According to hybrid DFT (HSE06), dreyerite (bismuth vanadium tetraoxide) has a calculated smallest valence-to-conduction band separation at the same k-point of 3.74 eV and a calculated Eg (with SOC) of 3.47 eV.
At the r²SCANh level, Hg2Ge2AsP3 [C2, No. 5] shows a calculated smallest valence-to-conduction band separation at the same k-point of 0.59 eV, a calculated Eg (with SOC) of 0.57 eV, a ρ of 6.48 g/cc and a ΔE vs. competing phases of 16 meV/atom.
Measurements on Si0.5Ge0.5 (alloy, amorphous) find an optical gap of 1.45 eV (film, hydrogenated a-Si,Ge:H, about 50 at.% Ge, glow discharge, Tauc plot). According to hybrid DFT (HSE06), zinc blende GeSi has a calculated smallest valence-to-conduction band separation at the same k-point of 2.62 eV and a calculated Eg (with SOC) of 1.02 eV.
At the hybrid DFT (HSE06) level, WSc2O6 [P321, No. 150] shows a calculated smallest valence-to-conduction band separation at the same k-point of 4.67 eV.
According to hybrid DFT (HSE06), UCuBa2O6 [I4/m, No. 87] has a calculated smallest valence-to-conduction band separation at the same k-point of 3.15 eV, a ρ of 7.53 g/cc and a ΔE vs. competing phases of 38 meV/atom.
At the hybrid DFT (HSE06) level, ZnHg4S5 [R3m, No. 160] shows a calculated smallest valence-to-conduction band separation at the same k-point of 0.70 eV.
At the hybrid DFT (HSE06) level, ScTbS3 [Pnma, No. 62] (remark: 4f levels left out) shows a calculated smallest valence-to-conduction band separation at the same k-point of 2.94 eV.
At the hybrid DFT (HSE06) level, ZnMg2O3 [Immm, No. 71] shows a calculated smallest valence-to-conduction band separation at the same k-point of 5.38 eV.
According to hybrid DFT (HSE06), Tl5LiO8 [F-43m, No. 216] has a calculated smallest valence-to-conduction band separation at the same k-point of 0.42 eV, a calculated Eg (with SOC) of 0.39 eV, a ρ of 9.34 g/cc and a ΔE vs. competing phases of 54 meV/atom.
At the hybrid DFT (HSE06) level, AgCuHgSiTe4 [I-4] shows a calculated smallest valence-to-conduction band separation at the same k-point of 0.67 eV.
According to hybrid DFT (HSE06), MoMg3N4 [Pmn21, No. 31] has a calculated smallest valence-to-conduction band separation at the same k-point of 4.41 eV, a ρ of 3.67 g/cc and a ΔE vs. competing phases of -42 meV/atom.
According to hybrid DFT (HSE06), Zn2MgSe3 [Cc, No. 9] has a calculated smallest valence-to-conduction band separation at the same k-point of 2.73 eV, a calculated Eg (with SOC) of 2.60 eV, a ρ of 4.48 g/cc and a ΔE vs. competing phases of 11 meV/atom.
At the r²SCAN+U level, ferberite (ferrous tungstate) [P2/c, No. 13] shows a calculated smallest valence-to-conduction band separation at the same k-point of 1.85 eV and a calculated Eg (with SOC) of 1.79 eV.
According to hybrid DFT (HSE06), hafnium zirconate (HfZrO4) [P-1, No. 2] has a calculated smallest valence-to-conduction band separation at the same k-point of 5.44 eV.
According to DFT (r2SCAN), CdBeSe2 [Pna21] has a calculated smallest valence-to-conduction band separation at the same k-point of 2.38 eV.
As measured, CaGeO3 (I41/a) has a density of 4.44 g/cm³ (garnet). According to hybrid DFT (HSE06), CaGeO3 [I41/a] has a calculated smallest valence-to-conduction band separation at the same k-point of 4.69 eV, a ρ of 4.39 g/cc and a ΔE vs. competing phases of 12 meV/atom.
At the hybrid DFT (HSE06) level, orthorhombic Ca3AsN shows a calculated smallest valence-to-conduction band separation at the same k-point of 1.68 eV.
According to hybrid DFT (HSE06), Cs2RuO4 [Pnma] has a calculated smallest valence-to-conduction band separation at the same k-point of 2.70 eV.
According to hybrid DFT (HSE06), CsErCdTe3 [Cmcm] (remark: 4f levels left out) has a calculated smallest valence-to-conduction band separation at the same k-point of 2.26 eV.
At the hybrid DFT (HSE06) level, In2Mo3O12 [Pbcn] shows a calculated smallest valence-to-conduction band separation at the same k-point of 5.52 eV and a calculated Eg (with SOC) of 5.50 eV.
As measured, V5O9 (P-1) has a band gap of 0.2 eV. At the r²SCANh level, Magnéli phase V5O9 shows a calculated smallest valence-to-conduction band separation at the same k-point of 0.96 eV, a ρ of 4.70 g/cc and a ΔE vs. competing phases of -3 meV/atom.
At the hybrid DFT (HSE06) level, Ir2Ba3O9 [R-3c, No. 167] shows a calculated smallest valence-to-conduction band separation at the same k-point of 2.35 eV and a calculated Eg (with SOC) of 2.14 eV.
According to hybrid DFT (HSE06), Lu4Hf3O12 [P-1] has a calculated smallest valence-to-conduction band separation at the same k-point of 6.14 eV and a calculated Eg (with SOC) of 6.12 eV.
At the hybrid DFT (HSE06) level, Sn2Mg2As3P [C2, No. 5] shows a calculated smallest valence-to-conduction band separation at the same k-point of 1.44 eV.
At the hybrid DFT (HSE06) level, HgMg2S3 [Cmc21, No. 36] shows a calculated smallest valence-to-conduction band separation at the same k-point of 3.02 eV.
At the hybrid DFT (HSE06) level, orthorhombic perovskite zinc metagermanate shows a calculated smallest valence-to-conduction band separation at the same k-point of 4.06 eV.
As measured, SrAl2O4 (P21) has an optical gap of 6.5 eV (onset of fundamental absorption in VUV spectra). At the HSEsol level, α-strontium monoaluminate shows a calculated smallest valence-to-conduction band separation at the same k-point of 6.04 eV, a ρ of 3.64 g/cc and a ΔE vs. competing phases of 0 meV/atom.
At the hybrid DFT (HSE06) level, Ba2TeO5 [C2/c] shows a calculated smallest valence-to-conduction band separation at the same k-point of 4.42 eV.
When Bi2Te2Se (R-3m) is measured, the band gap is 0.3 eV and the density is 8.08 g/cm³ (kawazulite, calculated from X-ray cell). According to HSE06+D3, Bi2Te2Se [R-3m, No. 166] has a calculated smallest valence-to-conduction band separation at the same k-point of 0.39 eV, a ρ of 8.18 g/cc and a ΔE vs. competing phases of -12 meV/atom.
According to hybrid DFT (HSE06), AlInNa2S4 [I-4, No. 82] has a calculated smallest valence-to-conduction band separation at the same k-point of 3.79 eV.
At the DFT (r2SCAN) level, NbBa3O6 [P1, No. 1] shows a calculated smallest valence-to-conduction band separation at the same k-point of 1.19 eV.
At the hybrid DFT (HSE06) level, PbSrO2 [P21/c, No. 14] shows a calculated smallest valence-to-conduction band separation at the same k-point of 2.27 eV.